{"compound": "chalcopyrite As₂SiZn", "space_group": "#122", "method": "WC", "K_0 [GPa]": 83}
{"compound": "ordered WGe₀.₂₅Si₁.₇₅", "space_group": "#6", "method": "PBEsol", "DOS near E_F (about ±0.4 eV) [states/eV per atom]": 0.148}
{"compound": "brookite O₂Ti", "system": "uniaxial strain ε = -1.5% along [010]", "observed": "O2Ti (Pbca): a = 5.138 Å (single crystal, 298 K, single-crystal X-ray diffraction, on the paper's own axes); unstrained O2Ti (brookite, Pbca): density = 4.12 g/cm³ (X-ray)", "method": "PBE", "length of lattice vector a [Å]": 5.208, "length of lattice vector b [Å]": 9.125, "unit cell dimension c [Å]": 5.532, "density ρ [g/cm3]": 4.035, "average distance from each atom to its closest neighbor [Å]": 1.885, "shortest Ti–neighbor distance in the first coordination shell [Å]": 1.865}
{"compound": "Ga2PSb", "space_group": "R3m", "system": "at 8 GPa", "method": "r²SCAN", "remark": "doubtful: the gap is so narrow that the bands may be crossed or inverted", "theoretical lowest direct bandgap [eV]": 0.072}
{"compound": "MnO₆Pb₂Ti", "space_group": "#225", "method": "HSE06", "remark": "not the ground state", "magnetization M [μB per atom]": 0.30}
{"compound": "PbSi₂Sn₂", "space_group": "#160", "method": "SevenNet-0 (machine-learned potential)", "K_0 [GPa]": 48}
{"compound": "BaTi2Cr2O9", "space_group": "Pmmn", "method": "PBE+U", "length of lattice vector a [Å]": 3.789, "length of lattice vector b [Å]": 14.54, "unit cell dimension c [Å]": 6.285}
{"compound": "ordered PbS₀.₂₅Se₀.₂₅Te₀.₅", "space_group": "#5", "method": "PBE", "theoretical energy gap [eV]": 0.60}
{"compound": "GeSb₂Sc₂Se₇", "space_group": "#164", "system": "biaxial ε_∥ = -1.5%, (0001) plane", "method": "rev-vdW-DF2", "length of lattice vector a [Å]": 3.895, "unit cell dimension c [Å]": 22.67, "density ρ [g/cm3]": 5.344, "average distance from each atom to its closest neighbor [Å]": 2.748, "shortest Sc–neighbor distance in the first coordination shell [Å]": 2.615, "longest Sc bond length in the first coordination shell [Å]": 2.863}
{"compound": "AgGeLiO₃", "space_group": "#25", "method": "PBE", "volume [Å^3/atom]": 14.0}
{"compound": "BrF₆Li", "space_group": "#148", "method": "vdW-DF-C09", "remark": "doubtful: it relaxed to a cell whose proportions differ from the given one's by over 8%", "electron effective mass m* [mₑ]": 4.75}
{"compound": "BiGaLu₂O₆", "space_group": "#187", "method": "MACE-MPA-0+D3(BJ) (machine-learned potential)", "K_0 [GPa]": 155}
{"compound": "GaO₆Sc₃", "space_group": "#146", "method": "PBE0", "theoretical energy gap [eV]": 6.95}
{"compound": "HfO₂", "space_group": "#29", "system": "biaxial ε_∥ = +1%, (001) plane", "observed": "unstrained HfO2 (phase not stated): density = 10.2 g/cm³", "method": "PBEsol", "length of lattice vector a [Å]": 5.257, "length of lattice vector b [Å]": 5.048, "unit cell dimension c [Å]": 4.990, "density ρ [g/cm3]": 10.56, "average distance from each atom to its closest neighbor [Å]": 2.061, "shortest Hf–neighbor distance in the first coordination shell [Å]": 2.035}
{"compound": "chalcopyrite N₂NaP", "space_group": "#122", "system": "biaxial ε_∥ = -2.4%, (001) plane", "method": "PBEsol", "minimum optical phonon frequency ω_min at the Γ point (imaginary modes negative) [cm^-1]": 160.1, "ε_∞ (isotropic average)": 4.008, "static refractive index n(0) averaged over directions": 2.002, "birefringence n_∥ − n_⊥ relative to the optic axis": 0.022}
{"compound": "Nb₂Ru₄TaTi", "space_group": "#38", "system": "at 6 gigapascals", "method": "r²SCAN", "volume [Å^3/atom]": 15.1}